* AlIn₄P₅ (Imm2, orthorhombic), at 4 GPa: HSE06@PBE calculated smallest direct gap 1.889 eV [expt.: Al0.2In0.8P (P63mc): band gap 1.8 eV (nanostructure, 300 K, broad cathodoluminescence peak assigned to the shell)]